DFT results

- PtSSe, two-dimensional structure: RPBE (remark: doubtful) electron affinity 4.9 eV
- monoclinic Ag2Ni3Sn2 (space group Cm), -4.5% biaxial strain in the (010) plane, other dimensions held: MACE-MPA-0 (machine-learned potential) energy relative to the unstrained cell 48.37 meV/atom, mean in-plane stress, positive in tension -11.53 GPa
- rhombohedral ordered ZnSe0.5Te0.5 (space group R3m): PBEsol calculated smallest direct gap 0.428 eV [lab value: ZnSe0.5Te0.5 (alloy, F-43m): band gap 2.12 eV]
- monoclinic Ba2LaNbO6 (space group C2/m): PW91 calculated smallest direct gap 3.231 eV
- L12 Cu3Al (space group Pm-3m): PBE density 7.188 g/cm³, mean distance to the nearest neighbour 2.610 Å, lattice constant a 3.691 Å, mean distance from the Al site to its 12 nearest neighbours 2.610 Å
- hexagonal HfAuGa (space group P-6m2): PBE formation energy -0.5 eV per atom
- hafnium ditelluride, two-dimensional structure: HSEsol (remark: doubtful: the gap is so narrow that the bands may be crossed or inverted) calculated smallest direct gap 1.062 eV
- hexagonal BaTiTe3 (space group P6_3/mmc), +1% biaxial strain in the (0001) plane: PET-MAD-S 1.6 (machine-learned potential) energy relative to the unstrained cell 1.464 meV/atom, mean in-plane stress, positive in tension 0.718 GPa
- cubic VNiSi (space group F-43m): PBEsol calculated band gap 0.0 eV
- rhombohedral zirconium nitride chloride (space group R-3m), at 3 GPa: PBE+D3(BJ) calculated smallest direct gap 2.173 eV [lab value: ZrNCl (R-3m) at ambient pressure: smallest direct gap 3.4 eV (at an unstated temperature, by optical absorption)]
- tetragonal Sr2HfRuO6 (space group I4/m), +2% biaxial strain in the (001) plane, other dimensions held: r2SCAN net magnetic moment 0.2 μB per atom
- hexagonal WReS4 (space group P-6m2): rev-vdW-DF2 net magnetic moment 0.1 μB per atom
- Ruddlesden–Popper Li2SrNb2O7 (space group I4/mmm), -3% biaxial strain in the (001) plane: PBEsol lattice constant a 3.829 Å, lattice constant c 18.79 Å, density 4.815 g/cm³, mean distance to the nearest neighbour 2.014 Å, shortest distance from Sr to its first shell of neighbours 2.703 Å, longest distance from Sr to its first shell of neighbours 2.707 Å [lab value: unstrained Li2SrNb2O7 (I4/mmm): a = 3.958, c = 18.011 Å (diffraction)]
- hcp cadmium (space group P6_3/mmc): PBEsol (remark: without LO-TO splitting) highest zone-center phonon frequency 95 cm⁻¹
- rock-salt cesium chloride (space group Fm-3m): RPBE static dielectric constant 8 [lab value: CsCl (Pm-3m): static permittivity 7.2 (table mostly at 300 K)]
- monoclinic SnGe7Si4 (space group Cm): PET-MAD-S 1.6 (machine-learned potential) volume 23 Å³ per atom